Computed values

Calculations on monoclinic HfTi3Si2Ge2 in Pm (+1.5% [001] uniaxial strain, lateral dimensions fixed) with DFT-r2SCAN yield a calculated VBM–CBM gap of 0.0 eV.

Calculations on La3Cu3Bi4 in I-43d with DFT-PBEsol yield a calculated VBM–CBM gap of 0.3 eV.

With DFT-r2SCAN, we obtain for trigonal Rh2Ag in P-3m1 (constrained to the Rh2Pd lattice) a calculated VBM–CBM gap of 0.0 eV.

With PBE0-1/3, we obtain for Mg6MnO8 in Fm-3m (-0.5% uniaxial strain along [001]) a calculated VBM–CBM gap of 5.8 eV.

Calculations on monoclinic MgSnZn2O4 in P2/m with DFT-HSE06 yield a calculated VBM–CBM gap of 1.0 eV.

With TM, we obtain for tetragonal HfZrCo2Au2Zn2 in P-4m2 a calculated VBM–CBM gap of 0.0 eV.

With DFT-HSE06, we obtain for TiMn2Te6 in C2/m (+1.5% shear strain between [010] and [001]) a calculated VBM–CBM gap of 0.0 eV.

With DFT-PBEsol, we obtain for cubic Sr2TiNbO6 in Fm-3m a calculated VBM–CBM gap of 0.0 eV.

Calculations on tetragonal AlB4N5 in I-4 with DFT-HSE06 yield a calculated VBM–CBM gap of 5.3 eV.

Calculations on triclinic InGaAlSb3 in P1 (Cm site ordering) with DFT-HSE06 yield a calculated VBM–CBM gap of 0.0 eV.

With DFT (LDA), we obtain for cubic Pb2ScBiO6 in Fm-3m a calculated VBM–CBM gap of 2.1 eV.

With DFT-HSE06, we obtain for LiLa2TaO6 in P21/c (+3.6% shear strain between [100] and [010]) a calculated VBM–CBM gap of 5.6 eV.

With DFT-HSE06, we obtain for rhombohedral MgCd2Zn4Te7 in R3m a calculated VBM–CBM gap of 1.8 eV.

Calculations on tetragonal Nb2MnAu9 in P4/mmm with optPBE-vdW yield a calculated VBM–CBM gap of 0.0 eV.

With HSE06+D3(BJ), we obtain for monoclinic BiVSe4 in C2/m a calculated VBM–CBM gap of 0.0 eV.

With evGW0@PBEsol, we obtain for rhombohedral Ba2SrV2O8 in R-3m a calculated VBM–CBM gap of 6.7 eV.

Calculations on MgCd3S4 in R3m with WC yield a calculated VBM–CBM gap of 1.2 eV.

With DD-r2SCANH, we obtain for IF5 in Cmc21 (+1% biaxial strain in the (001) plane) a calculated VBM–CBM gap of 9.6 eV.

With DFT-PBEsol, we obtain for W2Au10Zn3Pd in Amm2 (-0.5% biaxial strain in the (001) plane) a calculated VBM–CBM gap of 0.0 eV.

With DFT-r2SCAN, we obtain for Y6CP2S3 in C2/m (+1.5% shear strain between [100] and [010]) a calculated VBM–CBM gap of 0.0 eV.

Calculations on Ni2SiO4 in Fd-3m with PBEsol+DMFT yield a calculated VBM–CBM gap of 5.8 eV.

Calculations on triclinic Ag2AlFeCl6I2 in P1 (ferromagnetic (010) sheets with alternating magnetization) with DFT-r2SCAN yield a calculated VBM–CBM gap of 1.4 eV.

With PBEsol+DMFT, we obtain for tetragonal YMnFeGe2 in I-4m2 (biaxially strained by -0.75% in the (001) plane) a calculated VBM–CBM gap of 0.0 eV.

With DD-PBE0, we obtain for cubic K2TeBr6 (-3% [001] uniaxial strain) a calculated VBM–CBM gap of 3.3 eV. In experiments on unstrained K2TeBr6 (P21/c), the optical gap is 2.17 eV (optical).

With mTASK, we obtain for orthorhombic C13H6F3I2N in P2_12_12_1 (at a pressure of 4 GPa) a calculated VBM–CBM gap of 2.6 eV.

With DFT-HSE06, we obtain for HgNiC4N4S4 in I-4 a calculated VBM–CBM gap of 3.1 eV.

With DFT-HSE06, we obtain for tetragonal UNCl in P4/nmm (+2% [001] uniaxial strain) (remark: doubtful) a calculated VBM–CBM gap of 0.6 eV.

Calculations on orthorhombic BaCu2TiS4 in I222 (at a pressure of 3 GPa) with evGW@r2SCAN yield a calculated VBM–CBM gap of 1.9 eV.

With DFT-r2SCAN, we obtain for rhombohedral AgInSe2 in R3m (Pm ordered phase, 50% dissimilar pairs) a calculated VBM–CBM gap of 0.0 eV. Experimentally, AgInSe2 (I-42d) has a band gap of 1.18 eV.

With r2SCAN+D3(BJ), we obtain for Ag2Te3 in R-3m a calculated VBM–CBM gap of 0.0 eV.

With HSE06+D3(BJ), we obtain for monoclinic As2Sb2S3Te3 in P2/m a calculated VBM–CBM gap of 0.0 eV.

Calculations on orthorhombic NbCo in Pnma with DFT-HSE06 yield a calculated VBM–CBM gap of 0.0 eV.